{"compound": "3C-silicon carbide", "space_group": "F-43m", "system": "-1% biaxial strain in the (111) plane", "method": "PBEsol", "lowest optical phonon frequency at Γ (imaginary shown as negative) [cm^-1]": 794.1}
{"compound": "ε-indium monoselenide", "method": "CHGNet 0.3.0+D3(BJ) (machine-learned potential)", "average volume per atom [Å^3/atom]": 29.1}
{"compound": "Fe3IrNi5Pt3", "space_group": "Pmmm", "method": "r2SCAN", "remark": "doubtful: it includes the strain energy of another functional's geometry", "heat of formation [eV atom⁻¹]": -0.14}
{"compound": "cesium hafnium chloride (Cs2HfCl6)", "space_group": "Fm-3m", "method": "AM05", "average volume per atom [Å^3/atom]": 33.8}
{"compound": "CrPb2S6Sn", "space_group": "Amm2", "method": "MACE-MPA-0 (machine-learned potential)", "remark": "without LO-TO splitting", "ω_max(Γ) [cm^-1]": 431}
{"compound": "InGa", "space_group": "C2/m", "method": "PBEsol", "average volume per atom [Å^3/atom]": 22.2}
{"compound": "Ga2InLu2N7Sc2", "space_group": "Imm2", "method": "r2SCAN", "calculated energy band gap [eV]": 1.43}
{"compound": "Li2PtOsO6", "space_group": "R-3", "method": "MACE-MPA-0 (machine-learned potential)", "Hill shear modulus [GPa]": 69.43, "E_Hill [GPa]": 178.3, "stiffness matrix element C11 [GPa]": 233.3, "stiffness matrix element C12 [GPa]": 86.41, "stiffness matrix element C13 [GPa]": 102.0, "stiffness matrix element C33 [GPa]": 194.3}
{"compound": "Pt3S2Se4", "space_group": "C2/m", "method": "PET-MAD-S 1.6+D3(BJ) (machine-learned potential)", "remark": "doubtful: it relaxed to a cell whose proportions differ from the given one's by over 8%", "average volume per atom [Å^3/atom]": 20.3}
{"compound": "AlC2GeTi4", "space_group": "P-6m2", "system": "+2.4% biaxial strain in the (0001) plane", "method": "PBE", "calculated energy band gap [eV]": 0.00}
{"compound": "STeZn2", "space_group": "P3m1", "method": "PBEsol", "average volume per atom [Å^3/atom]": 23.5}
{"compound": "Ir6Ta5Ti", "space_group": "P2/m", "system": "at 12 GPa", "method": "PBE", "average volume per atom [Å^3/atom]": 15.3}
{"compound": "BiCaI", "space_group": "Fmmm", "method": "PBE", "average volume per atom [Å^3/atom]": 34.7}
{"compound": "Ga5AlSb6", "space_group": "Pm", "method": "PET-OMat-S (machine-learned potential)", "average volume per atom [Å^3/atom]": 30.1}
{"compound": "Ge3N8Si3", "space_group": "P-6", "method": "BLYP", "calculated energy band gap [eV]": 3.08}
{"compound": "Co3Mn", "space_group": "R-3m", "method": "MEAM (force field)", "remark": "without LO-TO splitting", "ω_max(Γ) [cm^-1]": 261}
{"compound": "GeO6Zr2", "space_group": "I4/mmm", "method": "r2SCAN", "ρ [g/cc]": 6.212, "average nearest-neighbor distance [angstrom]": 2.152, "a [angstrom]": 3.534, "lattice parameter c [angstrom]": 15.03, "avg. NN distance at the Ge site (8 neighbors) [angstrom]": 2.128}
{"compound": "Bi2CdMn", "space_group": "P4/nmm", "method": "PW91", "remark": "not the ground state; doubtful: it includes the strain energy of another functional's geometry", "heat of formation [eV atom⁻¹]": 0.28}
{"compound": "ScBi2FeO6", "space_group": "R3", "system": "-0.75% uniaxial strain along [0001]", "method": "PBE", "remark": "not the ground state", "net magnetization [Bohr magnetons per atom]": 0.50}
{"compound": "ScBN2", "space_group": "P4/mmm", "method": "PW91", "average DOS within approximately ±0.2 eV of the Fermi level [states/eV per atom]": 0.162, "⟨vF⟩ [10⁵ m/s]": 4.671}
{"compound": "Hf2Se6Zr", "space_group": "P-3m1", "system": "+2.4% biaxial strain in the (0001) plane, other dimensions held", "method": "PBE0", "calculated energy band gap [eV]": 1.63}
{"compound": "HgMgSe2", "space_group": "R3m", "method": "LDA", "heat of formation [eV atom⁻¹]": -0.70}
{"compound": "rock salt zirconium nitride", "system": "+2.4% biaxial strain in the (001) plane", "method": "PET-OMAD-S (machine-learned potential)", "average volume per atom [Å^3/atom]": 12.2, "measured": "unstrained ZrN (Fm-3m): volume = 11.99 Å³/atom (diffraction)"}
{"compound": "AlP", "space_group": "R-3m", "method": "r2SCAN+D3(BJ)", "calculated energy band gap [eV]": 0.92, "measured": "AlP (F-43m): band gap = 2.45 eV (300 K, indirect)"}
{"compound": "Pb2SeTe", "space_group": "P3m1", "system": "on the lattice of Hg2SeTe", "method": "PBE", "average nearest-neighbor distance [angstrom]": 2.958, "avg. NN distance at the Pb site (4 neighbors) [angstrom]": 3.105}
{"compound": "Ba3PbS4", "space_group": "Pm-3m", "method": "MACE-MPA-0 (machine-learned potential)", "heat of formation [eV atom⁻¹]": -1.68}
{"compound": "ReTe4W", "space_group": "P-6m2", "system": "at 4 GPa", "method": "rev-vdW-DF2", "average volume per atom [Å^3/atom]": 23.5}
{"compound": "ZnSiO3", "space_group": "R3c", "method": "HSE06@PBE", "calculated smallest valence-to-conduction band gap at the same k-point [eV]": 5.746}
{"compound": "Cd2MgSe4Zn", "space_group": "I-4", "method": "WC", "electron effective mass [m_e]": 0.10}
{"compound": "Ba3TiO5", "space_group": "I4/mcm", "system": "+1% biaxial strain in the (110) plane", "method": "PBE", "electron effective mass [m_e]": 1.41}
{"compound": "PbS5Sn4", "space_group": "I4/mmm", "method": "PBEsol", "heat of formation [eV atom⁻¹]": -0.47}
{"compound": "γ-triphosphorus pentanitride", "method": "PBEsol", "a [angstrom]": 2.618, "cell length b [angstrom]": 12.91, "lattice parameter c [angstrom]": 4.410, "ρ [g/cc]": 3.630, "average nearest-neighbor distance [angstrom]": 1.667, "smallest first-neighbour distance of nitrogen [angstrom]": 1.581, "measured": "a = 2.613, b = 12.872, c = 4.4 Å (diffraction, on the paper's own axes), density = 3.65 g/cm³ (γ)"}